* NbAs (I41md), on the lattice of NbP: PET-OMAD-S+D3(BJ) (machine-learned potential) (remark: without LO-TO splitting) highest zone-center phonon 362 cm-1 [experiment: unstrained NbAs (body-centred tetragonal, non-centrosymmetric (C4v), I41md): highest zone-centre phonon = 275 cm⁻¹ (single crystal, 300 K, Raman spectroscopy)]
* W2Mo2S5Te3 (Cm), (010) in-plane biaxial strain of +0.75%: PBE+D3(BJ) longest distance from Mo to its first shell of neighbours 2.732 Å, strain normal to the (010) plane -0.182 %
* Mo2SSe3 (P-3m1), -0.75% biaxial strain in the (0001) plane: r2SCAN+rVV10 electron effective mass 0.60 m_e
* ZrTiN2 (P4/mmm), uniaxial strain ε = +1% along [001]: optB88-vdW (remark: without LO-TO splitting) highest zone-center phonon 561 cm-1
* BaCaHf2O6 (I-42m): GGA-PBE electron effective mass 0.95 m_e
* Cu2Ru2AsSb (P4mm): GGA-PBE density 8.841 g/cm³, mean distance to the nearest neighbour 2.508 Å, lattice constant a 4.098 Å, lattice constant c 5.882 Å, mean distance from the Ru site to its 12 nearest neighbours 2.734 Å
* CuCr2S4 (P2/m): LDA (remark: doubtful: it includes the strain energy of another functional's geometry) formation energy -0.53 eV/atom
* CuSi4 (Ccce): PET-OMAD-S (machine-learned potential) formation energy 0.18 eV/atom
* Ga8Se7S (P3m1), at p = 1.5 GPa: PBE+D3(BJ) change in volume -4.212 %
* Ge3SiO8 (Cmmm), +1.5% biaxial strain in the (100) plane: LDA electron effective mass 0.23 m_e
* YN (P-6m2): r2SCAN+rVV10 volume 14.6 Å³/atom [experiment: YN (Fm-3m): volume = 14.50 Å³/atom (diffraction)]
* BaSc2ZrO6 (R32): PBE+U+D3(BJ)-ATM electron effective mass 0.70 m_e